Simulation summary

Formula & Symmetry & Case & Theory & Remark & Volume [Å³/atom] & measured \\
\hline
Nb3Mo3AgAl & Pmm2 & -1.2% uniaxial strain along [010] & PET-OMat-S (machine-learned potential) & - & 16.8 & - \\
Cu$_3$Ni$_3$Sb$_2$ & No. 115 & - & r2SCAN & - & 13.4 & - \\
ZnPdMn$_2$ & No. 123 & +1.2% biaxial strain in the (001) plane & PBE & not the ground state & 14.8 & - \\
MnCuO$_2$ & No. 2 & at 1.5 GPa & r2SCAN & - & 11.3 & MnCuO2 (C2/m) at ambient pressure: volume = 11.38 Å³/atom (diffraction) \\
GaBNAs & No. 156 & - & rev-vdW-DF2 & - & 14.2 & - \\
CrMoW$_2$N$_4$ & No. 164 & +1.5% uniaxial strain along [11-20] & PBEsol & doubtful & 9.6 & - \\
TiMoCSn & No. 25 & - & PBE & - & 18.3 & - \\
SnCdCu$_2$O$_4$ & No. 164 & +0.8% biaxial strain in the (11-20) plane & r2SCAN & - & 14.6 & - \\
1T-SnSe2 & P-3m1 & - & LDA & - & 24.7 & volume = 25.64 Å³/atom (diffraction) \\
NaCl-type sodium hydride & - & - & PBE & - & 14.2 & volume = 14.53 Å³/atom (diffraction) \\
GeSi5N8 & I-4 & +1.5% biaxial strain in the (100) plane & GFN1-xTB (tight binding) & - & 10.8 & - \\
rock-salt potassium iodide & - & at 4.5 GPa & r2SCAN & - & 36.1 & KI (Fm-3m) at ambient pressure: volume = 44.09 Å³/atom (diffraction) \\
WNbSe$_4$ & No. 187 & - & rVV10 & - & 22.1 & - \\
Ga$_4$MgCdO$_8$ & No. 216 & -2% biaxial strain in the (001) plane & PBEsol & - & 10.9 & - \\
rock-salt silver monoiodide & - & - & PET-OMAD-S (machine-learned potential) & - & 26.8 & AgI (P6mm): volume = 34.45 Å³/atom (diffraction) \\
yttrium orthotantalate & No. 115 & at 1.5 GPa & PET-OMat-S (machine-learned potential) & - & 11.6 & YTaO4 (P2/c) at ambient pressure: volume = 12.21 Å³/atom (diffraction) \\